[PBEsol+SOC] Ca2MoCuN2 (Pmmm): magnetic moment = 0.31 Bohr magnetons per atom
[LAK] tetrataenite (NiFe), +0.5% biaxial strain in the (110) plane: magnetic moment = 1.82 Bohr magnetons per atom [observed: unstrained NiFe (alloy, Fm-3m): saturation moment per atom 1.64 μB (magnetic induction)]
[HSE06] Ta5Fe (P4/mmm), +2.4% biaxial strain in the (100) plane: magnetic moment = 0.10 Bohr magnetons per atom
[r2SCAN] Co4Al3Ge (P4/mmm): magnetic moment = 0.21 Bohr magnetons per atom
[LDA] 1T-VSe2 (P-3m1), +4.5% shear strain between [1-100] and [11-20]: magnetic moment = 0.00 Bohr magnetons per atom
[HISS] vanadium ditelluride (P-3m1), +1.2% shear strain between [1-100] and [0001]: magnetic moment = 0.54 Bohr magnetons per atom
[LDA] CdI2-type vanadium diiodide, -3% uniaxial strain along [1-100]: magnetic moment = 1.00 Bohr magnetons per atom
[LDA] TaCr2SiC4 (P3m1), at 4.5 GPa: magnetic moment = 0.24 Bohr magnetons per atom
[r2SCAN] full-Heusler Co2FeAl, -0.75% uniaxial strain along [111]: magnetic moment = 1.25 Bohr magnetons per atom [observed: unstrained Co2FeAl (Heusler, Fm-3m): saturation moment per atom 1.3 μB]
[MS1] CoPt3O6 (Cmmm), at 8 GPa (remark: not the ground state): magnetic moment = 0.30 Bohr magnetons per atom
[r2SCAN+rVV10] Ba2MnZn2As2O2 (I4/mmm), -1% biaxial strain in the (001) plane: magnetic moment = 0.54 Bohr magnetons per atom
[LDA+SOC] MgFeO2 (P4/mmm): magnetic moment = 0.94 Bohr magnetons per atom
[LDA] Fe3Al2Si (P4/mmm) (remark: doubtful: the result may owe much to the strain of another method's geometry): magnetic moment = 0.22 Bohr magnetons per atom
[LDA] antiperovskite tetracobalt nitride, +0.8% biaxial strain in the (001) plane: magnetic moment = 1.20 Bohr magnetons per atom
[r2SCAN] LaCoNiAs2 (I-4m2), -3% uniaxial strain along [001], other dimensions held (remark: doubtful: it relaxed to a cell whose proportions differ from the given one's by over 8%): magnetic moment = 0.37 Bohr magnetons per atom
[TASK] NiZrO3 (R-3), +1.5% biaxial strain in the (10-10) plane: magnetic moment = 0.40 Bohr magnetons per atom
[AM05] PbVO2H (P4/mmm) (remark: not the ground state): magnetic moment = 0.18 Bohr magnetons per atom
[HSE03] omega-iron: magnetic moment = 3.04 Bohr magnetons per atom [observed: Fe (Im-3m): saturation moment per atom 2.22 μB (ground state)]
[r2SCAN] W2Co3Cu (R-3m): magnetic moment = 1.08 Bohr magnetons per atom
[HSE06] VSn2I6 (C2/m): magnetic moment = 0.33 Bohr magnetons per atom
[PBEsol+U] LiCo2GaO4 (I-42m): magnetic moment = 0.00 Bohr magnetons per atom
[PBEsol+SOC] V4Cr2N3 (C2), on the lattice of Nb2V4N3: magnetic moment = 0.16 Bohr magnetons per atom
[LDA] LaCo2Sb2 (Fmmm): magnetic moment = 0.32 Bohr magnetons per atom
[optPBE-vdW] VMnFeSn (F-43m), on the lattice of TaMnFeSn (remark: doubtful): magnetic moment = 0.67 Bohr magnetons per atom
[LDA] BaMnGe (P4/nmm), -1% biaxial strain in the (100) plane: magnetic moment = 1.07 Bohr magnetons per atom
[WC] NiRhF6 (R-3): magnetic moment = 0.34 Bohr magnetons per atom
[PBEsol] Ba2Mn4PbGe3 (Amm2): magnetic moment = 0.81 Bohr magnetons per atom
[PBEsol+U] In2MnHgF6 (Fm-3m): magnetic moment = 0.50 Bohr magnetons per atom
[MS-B86bl] D019 Fe3Ga (P63/mmc), -0.8% biaxial strain in the (10-10) plane: magnetic moment = 1.72 Bohr magnetons per atom
[AM05+SOC] D03 trimanganese silicide (remark: doubtful): magnetic moment = 0.28 Bohr magnetons per atom
[r2SCAN-L] CrPt (P4/mmm) (remark: not the ground state; doubtful): magnetic moment = 0.58 Bohr magnetons per atom
[r2SCAN+rVV10] D03 Fe3Ge, -1.2% uniaxial strain along [111]: magnetic moment = 1.76 Bohr magnetons per atom [observed: unstrained Fe3Ge (Fm-3m): saturation moment per atom 1.323 μB (saturation magnetisation)]